{"formula": "NbFeLiO4", "sg": "Imma", "case": "-2.4% uniaxial strain along [100]", "xc": "LDA", "volume [Å³/atom]": 10.6}
{"formula": "α-tungsten disilicide", "case": "-1% biaxial strain in the (001) plane", "xc": "PBEsol", "volume [Å³/atom]": 13.2, "experimental value": "unstrained WSi2 (I4/mmm): volume = 13.48 Å³/atom (diffraction)"}
{"formula": "AlCuAu", "sg": "P3m1", "case": "at 9 GPa", "xc": "rev-vdW-DF2", "volume [Å³/atom]": 14.3}
{"formula": "IrCu", "sg": "R-3m", "xc": "r2SCAN", "volume [Å³/atom]": 13.2}
{"formula": "Ti2N", "sg": "R-3m", "xc": "PBEsol", "volume [Å³/atom]": 12.2, "experimental value": "Ti2N (I41/amd): volume = 12.58 Å³/atom (diffraction)"}
{"formula": "CdAu2EuGe", "sg": "P4/nmm", "xc": "PBE+U", "volume [Å³/atom]": 23.6}
{"formula": "Ba2OI2", "sg": "Ibam", "case": "-2.25% biaxial strain in the (001) plane", "xc": "PET-MAD-S 1.6 (machine-learned potential)", "volume [Å³/atom]": 35.1}
{"formula": "PtMn", "sg": "R-3m", "xc": "PBEsol", "remark": "not the ground state", "volume [Å³/atom]": 14.4, "experimental value": "PtMn (P4/mmm): volume = 13.79 Å³/atom (diffraction)"}